First-principles data

LDA run on PbZn6S7 (lead zinc sulfide) [R3m, rhombohedral] finished: formation energy = -0.86 eV/atom
r²SCAN run on LaYTi2O6 (lanthanum yttrium titanium oxide) [P4/mmm, tetragonal] finished: formation energy = -3.41 eV/atom
PET-OMAD-S (machine-learned potential) run on Li3Bi [P63/mmc] finished: formation energy = -0.55 eV/atom; vs experiment: Li3Bi (Fm-3m): formation enthalpy = -0.6 eV/atom (298 K, thermochemical tables)
r²SCAN run on ordered SrHf0.5Zr0.5O3 [I4/m, tetragonal] (remark: doubtful: it includes the strain energy of another functional's geometry) finished: formation energy = -3.62 eV/atom
r2SCAN+rVV10 run on Zr2TiC3 (zirconium titanium carbide) [P-3m1, trigonal] (remark: doubtful: it includes the strain energy of another functional's geometry) finished: formation energy = -1.02 eV/atom
rev-vdW-DF2 run on AgInTe2 (silver indium telluride) [R3m, rhombohedral] finished: formation energy = -0.04 eV/atom; vs experiment: AgInTe2 (I-42d): formation enthalpy = -123 kJ/mol
PBEsol run on ordered Cd0.5Zn0.5S [P3m1, trigonal] finished: formation energy = -0.69 eV/atom
PBEsol run on Ga3V3N8 (gallium vanadium nitride) [P-6, hexagonal] finished: formation energy = -0.56 eV/atom
PBE run on Sc2Co21B6 (scandium cobalt boride) [Fm-3m, cubic] finished: formation energy = -0.26 eV/atom
PBE+U run on SrFe2Al2O6 (strontium iron aluminum oxide) [I4cm, tetragonal] finished: formation energy = -2.38 eV/atom
PET-OMat-S (machine-learned potential) run on LaAlGe (lanthanum aluminum germanide) [I4_1md, tetragonal] finished: formation energy = -0.71 eV/atom
r2SCAN+rVV10 run on SrFeCO2 [P4/mmm, tetragonal] (remark: doubtful: it includes the strain energy of another functional's geometry) finished: formation energy = -1.02 eV/atom
PBEsol run on InSbNAs [R3m, rhombohedral] finished: formation energy = 0.32 eV/atom
PBEsol run on Fe3Co2Ni [P-3m1] finished: formation energy = 0.02 eV/atom
r²SCAN run on Na2NbBiO6 (sodium niobium bismuth oxide) [R-3, rhombohedral] (remark: doubtful: it includes the strain energy of another functional's geometry) finished: formation energy = -1.94 eV/atom
PBEsol run on WO3 [Pm-3m] finished: formation energy = -2.16 eV/atom; vs experiment: formation enthalpy = -843 kJ/mol (ReO3 type)